Computed values

| compound | space group | system | functional | remark | result | measured |
|---|---|---|---|---|---|---|
| Co2IrNi2Al5 | Amm2 | - | r2SCAN meta-GGA | - | calculated band-gap energy 0.00 eV | - |
| BaFe4O7 | P63/m | - | HSE06 hybrid DFT | not the ground state | net spin moment 1.67 μ_B/atom | - |
| Sr2NH | Fd-3m | - | r2SCAN meta-GGA | - | mean atomic volume 19.7 A^3/atom | - |
| SiSn | I-4 | - | AM05 | - | electron effective mass 0.13 mₑ | - |
| Si4CSn3 | Cm | at 1.5 gigapascals | DFT (PBEsol) | - | mean atomic volume 20.9 A^3/atom | - |
| TiNi4Al3 | I4/mmm | with the lattice vectors of TiNi4In3 | DFT (PBEsol) | - | D(E) averaged from about 0.2 eV below to about 0.2 eV above EF 0.513 states/eV per atom | - |
| SnPb7Se4Te4 | Pm | - | rev-vdW-DF2 | doubtful | electron effective mass 0.12 mₑ | - |
| Nb3W2Mo2 | R-3m | - | HISS | - | D(E) averaged from about 0.2 eV below to about 0.2 eV above EF 0.455 states/eV per atom | - |
| La2Co2Ge | R-3m | - | DFT (PBEsol) | - | min. optical phonon freq. at Γ (imag. as negative) 22.32 1/cm | - |
| Mg2PdO3 | Immm | - | r2SCAN meta-GGA | - | unit-cell parameter a 3.035 Å; b-axis length 4.297 Å; lattice constant c 9.250 Å; density 5.589 g/cm^3; mean nearest-neighbour distance 2.087 Å; min. O–1NN distance 2.056 Å | - |
| Cd5BeS3Te3 | Cm | - | mTASK | - | harmonic average of the effective mass of holes over crystal directions 0.431 mₑ | - |
| ZrTiCo2 | Fm-3m | -2.4% biaxial strain in the (111) plane | MS2 | - | net spin moment 0.49 μ_B/atom | - |
| TlCrF6 | R-3 | - | r2SCAN meta-GGA | - | second-order elastic constant C44 43.78 GPa; largest local spin magnetic moment μ_spin 2.534 Bohr magnetons; Poisson's ratio (Hill) 0.208; vL (polycrystal) 3.379 km/s; vt (polycrystal) 2.051 km/s; elastic Debye temperature θD 284.4 K | - |
| Pd7PbSb2 | Fmmm | - | AM05 | - | D(E) averaged from about 0.2 eV below to about 0.2 eV above EF 0.328 states/eV per atom | - |
| 6R-TaS2 | - | shear strain of +1.2% between the [11-20] and [0001] directions | DFT-LDA | - | D(E) averaged from about 0.2 eV below to about 0.2 eV above EF 0.596 states/eV per atom | - |
| Fe3Pt2Ni | C2/m | at 9 GPa | r2SCAN meta-GGA | - | calculated band-gap energy 0.00 eV | - |
| α-cristobalite SiO2 | P41212 | - | r2SCAN meta-GGA | - | G_VRH 42.55 GPa; E_VRH 65.07 GPa; second-order elastic constant C11 57.93 GPa; second-order elastic constant C12 4.51 GPa; second-order elastic constant C13 -8.94 GPa | shear modulus 39.1 GPa (Hill average of Brillouin-scattering elastic constants), Young's modulus 65 GPa (low cristobalite, 296 K), C11 59.4 GPa (Brillouin scattering), C12 3.8 GPa (single crystal, Brillouin scattering), C13 -4.4 GPa (Brillouin scattering) |
| Cu2Au3Sb | Cmmm | - | HSE12s | - | mean atomic volume 17.0 A^3/atom | - |
| Zn4SiGe3O12 | Cm | +1% isotropic strain within the (010) plane | PET-OMAD-S (machine-learned potential) | - | energy relative to the unstrained structure 0.711 meV atom⁻¹; avg. in-plane stress (+ = tension) 0.834 GPa | - |
| Hf3VFe4 | P4/mmm | - | r2SCAN meta-GGA | doubtful | min. optical phonon freq. at Γ (imag. as negative) 55.91 1/cm | - |
| ScAuV2O7 | C2 | - | PET-OMat-S+D3(BJ) (machine-learned potential) | without LO-TO splitting | maximum zone-center phonon frequency (no LO-TO splitting) 886 1/cm | - |
| Co2NiCu2 | C2/m | ε_[010] = -1%, uniaxial | DFT (PBEsol) | - | unit-cell parameter a 8.249 Å; b-axis length 2.442 Å; lattice constant c 6.091 Å; density 9.400 g/cm^3; mean nearest-neighbour distance 2.408 Å; min. Co–1NN distance 2.360 Å | - |
| Na3SbTe4 | Cmmm | - | r2SCAN meta-GGA | - | D(E) averaged from about 0.2 eV below to about 0.2 eV above EF 0.300 states/eV per atom | - |
| SnGe7Se4Te4 | Pm | - | r2SCAN+rVV10 | - | calculated smallest direct gap 0.607 eV | - |
| Pb3S2Br2 | C2/m | - | MACE-MPA-0 (machine-learned potential) | - | formation energy per atom -0.78 eV atom⁻¹ | - |
| V2Sn3Se10 | P-3m1 | at 2 gigapascals | HSE06+D3(BJ) | - | calculated band-gap energy 0.00 eV | - |
| RbFeO6I | P312 | at 10 gigapascals | HSE06 hybrid DFT | - | mean atomic volume 13.5 A^3/atom | - |
| Hg2Zn2S3Te | P4mm | - | r2SCAN meta-GGA | - | mean atomic volume 22.1 A^3/atom | - |
| Ag4NiIn3 | P2/m | +3% isotropic strain within the (100) plane | PET-OMat-S (machine-learned potential) | - | mean atomic volume 19.7 A^3/atom | - |
| Au3Al | I4/mcm | - | DFT (PBEsol) | - | density 15.52 g/cm^3; mean nearest-neighbour distance 2.651 Å; unit-cell parameter a 5.507 Å; lattice constant c 8.717 Å; mean bond length between the Au site and its 12 nearest neighbours 2.889 Å | - |
| LiBa2AgP2 | P-6m2 | - | SOGGA11 | - | formation energy per atom -0.97 eV atom⁻¹ | - |
| Rb2VI5Br | I4mm | - | r2SCAN meta-GGA | doubtful: the gap is so narrow that the bands may be inverted | electron effective mass 4.09 mₑ | - |